{"formula": "BaBiO(BO3)", "sg": "Pnma", "case": "(201) facet", "xc": "r²SCAN", "surface energy γ [J/m^2]": 0.41}
{"formula": "(111)-oriented L12 TiRh3 surface", "xc": "r²SCAN", "work function φ [eV]": 4.64}
{"formula": "(011)-oriented strontium metavanadate surface", "sg": "Pnma", "xc": "r²SCAN", "surface energy γ [J/m^2]": 0.63}
{"formula": "Ti4GaN2 (titanium gallium nitride)", "sg": "Cmcm", "xc": "r²SCAN", "E_form [eV/atom]": -1.38}
{"formula": "CuZnGaSe3 (copper zinc gallium selenide)", "sg": "Cm", "case": "(010) facet", "xc": "r²SCAN", "ionization potential [eV]": 5.28}
{"formula": "BaAu2S2 (barium gold sulfide)", "sg": "I4_1/amd", "xc": "full matrix elements in PBEsol, on HSE06's bands", "mobility of electrons from a full-matrix-element calculation [cm²/(V s)]": 37}
{"formula": "beta-MoB2", "sg": "R-3m", "xc": "r²SCAN", "average volume per atom [A^3/atom]": 9.1, "experimental value": "MoB2 (P6/mmm): volume = 8.14 Å³/atom (diffraction)"}
{"formula": "Er2Ni2Sn intermetallic", "sg": "P4/mbm", "xc": "PBEsol", "ħω_p (minimum over directions) [eV]": 3.59, "largest principal value of the plasma frequency tensor [eV]": 5.18, "RMS Fermi velocity vF,rms [10⁵ m/s]": 4.61, "resistivity × mean free path (ρλ) [10⁻¹⁶ Ω m²]": 13.9, "resistivity times electron mean free path along the axis where the product is smallest [10⁻¹⁶ Ω m²]": 9.8, "resistivity times electron mean free path along the axis where the product is largest [10⁻¹⁶ Ω m²]": 17.5}